[DFT-r2SCAN] barium tungstate [I4_1/amd] (remark: without LO-TO splitting): highest-frequency Γ mode without LO–TO splitting = 957 cm-1; vs experiment: BaWO4 (scheelite, I41/a): highest zone-centre phonon = 926 cm⁻¹ (single crystal, 300 K, Raman scattering)
[DFT (LDA)] CsKLiInCl6 [P3m1]: directionally averaged hole effective mass (harmonic mean) = 1.749 mₑ
[DFT-PBEsol] GeSiS4 [I-4] (remark: without LO-TO splitting): highest-frequency Γ mode without LO–TO splitting = 523 cm-1
[PET-MAD-S 1.6 (machine-learned potential)] VRuP [F-43m]: formation energy = -0.61 eV per atom
[MS-PBEl] strontium nickel silicide SrNiSi [P4/nmm]: calculated energy gap = 0.00 eV
[DFT-PBEsol] Al-Co-Pt compound AlCo3Pt2 [P2/m]: lowest zone-centre optic mode frequency (negative when imaginary) = 70.59 cm-1
[DFT-r2SCAN] Cu2MnSiS3Te [Cm] (remark: not the ground state): volume = 20.3 Å3/atom
[TASK] CdZn2STe2 [I-4m2], -1.5% uniaxial strain along [001]: calculated minimum direct band gap = 2.139 eV